Calculated properties

According to SevenNet-l3i5 (machine-learned potential), Ta₂ScLuO₈ (P2) has a volume of 12.3 Å³/atom.

In the lab, In2O3 (Ia-3) shows a volume of 12.94 Å³/atom (diffraction). According to SevenNet-0 (machine-learned potential), c-In₂O₃ has a volume of 13.7 Å³/atom.

At the DFT (PBEsol) level, CsNaTa2O6 (P4/mmm) shows a volume of 13.0 Å³/atom.

According to PET-MAD-S 1.6 (machine-learned potential), In₃PSb₂ (I4̄m2) has a volume of 31.6 Å³/atom.

According to PET-OMAD-S (machine-learned potential), AlScGaN3 (I4mm) has a volume of 9.7 Å³/atom.

At the MACE-MPA-0 (machine-learned potential) level, PdPtSi₂ (Pmc2₁) (under biaxial strain of +2.4% in the (010) plane) shows a volume of 15.4 Å³/atom.

According to GFN1-xTB (tight binding), Ge3Sn (P-3m1) has a volume of 26.3 Å³/atom.

In experiments on unstrained SiO2 (P3121), the volume is 12.62 Å³/atom (diffraction). According to PET-MAD-S 1.6 (machine-learned potential), SiO2 (Pna21) (+1.5% biaxial strain in the (001) plane) has a volume of 15.1 Å³/atom.

At the MACE-MPA-0 (machine-learned potential) level, NbHfCaLiO₆ (F4̄3m) shows a volume of 13.3 Å³/atom.

In experiments on HInO2 (Pmn21), the volume is 9.80 Å³/atom (diffraction). According to PET-OMat-S (machine-learned potential), HInO₂ (Pmn2₁) has a volume of 10.4 Å³/atom.

At the MACE-MPA-0+D3(BJ) (machine-learned potential) level, Ti₂ZrHfSe₈ (Pm) shows a volume of 21.2 Å³/atom.

According to r2SCAN+rVV10, TiSiC₂ (P3m1) (under biaxial strain of +0.75% in the (0001) plane) has a volume of 11.7 Å³/atom.

In the lab, ZnO (P63mc) shows a volume of 11.80 Å³/atom (diffraction). At the PBE+D3(BJ) level, wurtzite ZnO shows a volume of 12.1 Å³/atom.

At the MACE-MPA-0 (machine-learned potential) level, Hf₂CN (R3̄m) (under biaxial strain of +1% in the (0001) plane) shows a volume of 12.1 Å³/atom.

At the PBE+U level, PdIrGd₂Si₂ (Pmc2₁) shows a volume of 19.1 Å³/atom.

According to SevenNet-0 (machine-learned potential), NiPd₂CoGe₄ (Pm) (uniaxial strain ε = -1.5% along [001]) (remark: doubtful: it relaxed to a cell whose proportions differ from the given one's by over 8%) has a volume of 14.9 Å³/atom.

At the rev-vdW-DF2 level, Ga3Al3N4Sb2 (P3m1) shows a volume of 15.7 Å³/atom.

According to DFT (PBEsol), SnMg₄SiO₈ (F4̄3m) has a volume of 10.4 Å³/atom.

According to EAM (force field), TiW (Pm-3m) (+0.5% biaxial strain in the (001) plane) has a volume of 16.6 Å³/atom.

According to DFT (PBEsol), Ti₂SrBaO₆ (Fm3̄m) has a volume of 12.3 Å³/atom.

At the SevenNet-0 (machine-learned potential) level, Pb2ZrTiO6 (Pmm2) (-1.5% uniaxial strain along [010]) shows a volume of 14.5 Å³/atom.

Measurements on GaN (P63mc) find a volume of 11.52 Å³/atom (diffraction). At the PET-OMat-S (machine-learned potential) level, wurtzite GaN (P63mc) shows a volume of 11.8 Å³/atom.

According to DFT (PBEsol), BiLi₇O₆ (R3) has a volume of 9.8 Å³/atom.

In the lab, unstrained Rb2S3 (Cmc21) shows a volume of 30.28 Å³/atom (diffraction). At the DFT (PBE) level, Rb₂S₃ (Cmc2₁) (under biaxial strain of -0.5% in the (100) plane) shows a volume of 31.9 Å³/atom.